rock-salt CaSe (space group Fm-3m) by LDA+SOC → average volume per atom 24.4 Å³ per atom
Cd2ZrO4 (space group Pbam) by PBEsol → average volume per atom 12.9 Å³ per atom
LaYPt2 (space group Amm2), +0.8% isotropic strain within the (001) plane by r2SCAN → average volume per atom 23.9 Å³ per atom
SiSH2 (space group Cm) by SCAN+rVV10 → average volume per atom 17.4 Å³ per atom
rock-salt BaO (space group Fm-3m), at 4 GPa by rigid-ion Morse (force field) → average volume per atom 19.6 Å³ per atom
Mg2CdZn3Te6 (space group P3m1) by PBEsol → average volume per atom 30.7 Å³ per atom
La3Au3Bi2SbH3 (space group R3) by PET-OMAD-S (machine-learned potential) → average volume per atom 20.9 Å³ per atom
SnPbZn2SeTe3 (space group Pm) by PBEsol → average volume per atom 30.0 Å³ per atom
ordered Cd0.5Hg0.25Zn0.25S (space group R3m), +3% axial strain in the [1-100] direction by Stillinger-Weber (force field) → average volume per atom 23.8 Å³ per atom
ordered Mg0.25Zn0.75S0.25Te0.75 (space group Pmm2) by r2SCAN → average volume per atom 27.1 Å³ per atom
RbKLiTiOF5 (space group Imm2) by SevenNet-l3i5 (machine-learned potential) → average volume per atom 14.3 Å³ per atom
CoCu2SiSe4 (space group I-42m) by HSE06 (remark: not the ground state) → average volume per atom 21.3 Å³ per atom
delafossite PdCoO2 (space group R-3m) by LDA → average volume per atom 9.8 Å³ per atom
ZrTiZn (space group P4/nmm) by r2SCAN-L → average volume per atom 18.1 Å³ per atom
silver(II) sulfate (space group P-1), +3% isotropic strain within the (010) plane by PET-OMAD-S (machine-learned potential) → average volume per atom 14.4 Å³ per atom
potassium aurate (space group Cmcm), -1.5% isotropic strain within the (001) plane by r2SCAN → average volume per atom 18.6 Å³ per atom [experiment: unstrained KAuO2 (Pmmm): volume = 15.75 Å³/atom (diffraction)]
BaMgHg2Al2 (space group P-3m1) by HSE06 → average volume per atom 25.1 Å³ per atom
Au2PdSn (space group R3m) by HSE03 → average volume per atom 20.1 Å³ per atom
KCdSb (space group P4/nmm) by PBEsol → average volume per atom 31.1 Å³ per atom
Ti2ZnGe3 (space group Amm2), +2% isotropic strain within the (100) plane by PET-OMAD-S (machine-learned potential) → average volume per atom 15.7 Å³ per atom
Rb3K3Hg3Te2Se (space group Imm2), at 3 GPa by r2SCAN → average volume per atom 31.8 Å³ per atom
ordered MoS0.5Te1.5 (space group P-3m1), -3% isotropic strain within the (0001) plane by rVV10 → average volume per atom 23.3 Å³ per atom
Ti2NiPdGa2 (space group P-6m2), at 12 GPa by PBEsol → average volume per atom 13.1 Å³ per atom
BaSrZn3O5 (space group Amm2) by SevenNet-0 (machine-learned potential) → average volume per atom 15.2 Å³ per atom
calcium telluride (space group Pm-3m) by PET-OMAD-S (machine-learned potential) → average volume per atom 28.8 Å³ per atom [experiment: CaTe (Fm-3m): volume = 31.93 Å³/atom (diffraction)]
CsAg2YCl6 (space group R-3) by PBEsol → average volume per atom 31.9 Å³ per atom
ordered NbSe0.75S0.25 (space group P-6m2) by r2SCAN → average volume per atom 17.4 Å³ per atom
SrLaAgAl (space group F-43m) by r2SCAN → average volume per atom 29.0 Å³ per atom
Li5NBr2 (space group Immm), at 8 GPa by PBEsol → average volume per atom 13.8 Å³ per atom
Ta3Au (space group Cmmm) by HSEsol → average volume per atom 17.3 Å³ per atom [experiment: Ta3Au (Pm-3n): volume = 17.78 Å³/atom (diffraction)]
Rb2CrF5 (space group P4/mmm), +4.5% isotropic strain within the (001) plane by PBEsol → average volume per atom 20.1 Å³ per atom [experiment: unstrained Rb2CrF5 (Pnma): volume = 16.11 Å³/atom (diffraction)]
HfRh2Co (space group P4/mmm) by MACE-MPA-0 (machine-learned potential) → average volume per atom 14.7 Å³ per atom